Computed values

the RPA on parting layers (on PBEsol's orbitals, with r2SCAN+rVV10's spacing and relaxation) predicts that Na₂Mg(SO₃)₂·2H₂O (P-1, no. 2) has a RPA interlayer binding energy of 24.9 meV/Å².
r2SCAN+rVV10 gives an Ag₂MgS₄Si(032) slab (Pc, no. 7) (remark: perhaps lowered by a distortion) a surface energy per unit area of 0.54 J m-2.
r2SCAN predicts that VNi2Ir (I4/mmm) has a V/N of 12.0 Å^3/atom.
HSE06 gives the lanthanum tantalum tungsten oxide La₇Ta₃W₄O₃₀ (R3, no. 146) a calculated electronic band gap of 4.83 eV.
r2SCAN predicts that P as a dilute alloying solute in hafnium gallium nitride Hf₄GaN₂ (Cmcm, no. 63) has a N-site substitutional solution enthalpy of P of -1.43 eV, a N-site substitutional solution enthalpy of P at solute saturation of 1.10 eV and a change in supercell volume on replacing one nitrogen atom with phosphorus of 13.9 Å^3.
PBEsol, at the ground state's structure gives YScO3 (Ibca) a Ce(III) 5d level depth below EC (est.) of 0.25 eV.
r2SCAN gives the iron titanium oxide Fe₂TiO₅ (C2/c, no. 15) a theoretical density of 4.80 g cm⁻³, an E_compound − E_competing phases of 35 meV/atom and a cohesive energy of 5.79 eV/atom. In experiments on it, the density is 4.81 g/cm³ (monoclinic, V3O5 type, single crystal, directly measured density, not X-ray).
r2SCAN gives the (100) surface of Sr8Cr7TeO32 (P1) (no spin) a surface energy per unit area of 0.38 J m-2.
PBEsol gives NaCl-type LaSb a formation energy from the elements of -1.25 eV/atom. As measured, it has a formation enthalpy of -1.54 eV/atom (NaCl type).
r2SCAN predicts that CK₂LuO₇P (P2₁/m, no. 11) has a V/N of 16.4 Å^3/atom.
r2SCAN gives the (001) facet of ScCo₃Zn₉ intermetallic (C2/m, no. 12) a work function φ of 4.22 eV.
r2SCAN predicts that the sodium samarium titanium oxide Na₂Sm₂Ti₃O₁₀ (I4/mmm, no. 139) has a theoretical density of 5.26 g cm⁻³ and an E_compound − E_competing phases of 46 meV/atom.
r2SCAN gives Cs2AlHF4 (Pnma) a theoretical density of 4.37 g cm⁻³, an E_compound − E_competing phases of 23 meV/atom and a cohesive energy of 4.21 eV/atom.
r2SCAN+rVV10 predicts that BrSeTi (P2₁/m, no. 11) has a formation energy from the elements of -1.39 eV/atom.
a hybrid's calculation of manganese's light (HSE06 ΔSCF on r2SCAN+U's structure, scaled to measurement) gives CaGeO3 wollastonite (P-1) an Eem(Mn²⁺) of 1.987 eV.
r2SCAN gives AlB2-type VB2 (P6/mmm) a theoretical density of 5.18 g cm⁻³, an E_compound − E_competing phases of -61 meV/atom, a cohesive energy of 6.46 eV/atom and a total density of states (TDOS) at EF of 0.39 per eV per atom. In experiments on VB2 (P6/mmm), the density is 5.1 g/cm³ (hexagonal, X-ray) and the cohesive energy is 438.2 kcal/mol (derived from the formation enthalpy).
PBEsol gives a GeSi₃Ti₄(014) slab (P2₁/m, no. 11) a work function φ of 4.43 eV.
r2SCAN gives the (001) facet of scandium titanium oxide ScTiO (P4/nmm, no. 129) (remark: on (001), next to Sc) a r2SCAN NH₃* dissociation barrier of 1.15 eV, a kinetic barrier to dissociative adsorption of NH₃ gas with the r2SCAN meta-GGA of 0.45 eV, a r²SCAN co-adsorption energy of adjacent NH₃ fragments of -1.75 eV and a transition-state (TS) energy for NH₃ splitting at the r2SCAN level of 0.455 eV.
r2SCAN predicts that Cu3O2 (R-3m) (remark: with most of the surface rearranged) has an elongation of the equilibrium crystal shape of 1, an ECS flatness of 1, a Wulff area ratio A_{hkl}/A_total for the dominant form of 64 %, a surface energy weighted by Wulff facet area fractions of 0.325 J m-2, a ΔEf (5 nm particle) of -0.452 eV/atom and an equilibrium crystal shape (ECS) sphericity Ψ of 0.85.
a Pourbaix diagram (r2SCAN, with tabulated energies of ions and oxides) predicts that Mg₂RhCu₃ intermetallic (R-3m, no. 166) (pH: 7) has an energy above the Pourbaix hull at pH = 7 and E = −1 V of 0.940 eV/atom, a proportion of atoms other than O and H forming aqueous or gaseous species at −1 V and pH 7 of 0.00 % and a volume of oxygen-bearing solid decomposition products relative to the original volume at −1 V and pH 7 of 0.00.
r2SCAN gives the (101) facet of palladium selenide Pd₆Se (Pnma, no. 62) a surface energy per unit area of 1.12 J m-2.
r2SCAN+rVV10 gives a neutral Ti vacancy in lead titanium oxide PbTi₂O₅ (Pmmn, no. 59) (under titanium-rich conditions) a defect formation enthalpy ΔHf of 11.96 eV.
r2SCAN gives the (132) facet of calcium zinc silicide Ca₂Zn₅Si (Cmcm, no. 63) a surface energy per unit area of 0.92 J m-2.
r2SCAN predicts that the (101) surface of HfVIr (Cmcm) has a work function φ of 4.03 eV.
r2SCAN predicts that the vanadium indium carbide V₂InC (P6₃/mmc, no. 194) has a lowest principal value of ρe-ph at 300 K from the r2SCAN functional of 23.43 μΩ cm, a r2SCAN electrical resistivity anisotropy ratio (max/min) of 1.53, a phonon-limited resistivity at 77 K from the Ziman formula (r2SCAN) of 2.23 μΩ cm, a r2SCAN phonon-limited TCR at 300 K of 0.427 % per K, a Drude relaxation time at 300 K (r2SCAN) of 13.6 fs and a plasma energy ħω_p (r2SCAN) of 3.68 eV.
r2SCAN gives Cu₂SSe₂Zr (C2/m, no. 12) a B0 of 55 GPa.
r2SCAN+rVV10 gives the (0001) facet of cadmium technetium oxide CdTc₂O₈ (P-3m1, no. 164) an electron affinity at the semilocal level of 5.45 eV and an ionization potential (semilocal DFT) of 9.11 eV.
r2SCAN predicts that the (001) facet of Ti₆VGa₅ intermetallic (P2/m, no. 10) (remark: on (001), next to Ga and Ti) has a r²SCAN co-adsorption energy of adjacent H₂O fragments of -1.80 eV.
HSEsol gives the calcium magnesium cadmium telluride CaMg₃Cd₁₂Te₁₆ (I-43m, no. 217) a total magnetic moment per atom of 0.00 μB/atom.
TDDFT on the F centre (PBE0, in an embedded cluster) predicts that the potassium lithium sulfide KLiS (P4/nmm, no. 129) has a TDDFT mean energy of the F-centre absorption band of 2.80 eV, a photon energy hν of the lowest F-centre band component (TDDFT) of 2.618 eV and a F-center band splitting (TDDFT) of 0.27 eV.
r2SCAN+rVV10 predicts that a neutral Se vacancy in gamma-InSe (R3m, no. 160) (under selenium-rich conditions) has a defect formation enthalpy ΔHf of 2.58 eV.
r2SCAN+rVV10 gives Ga₂SSe₂ (Imm2, no. 44) a B0 of 38 GPa.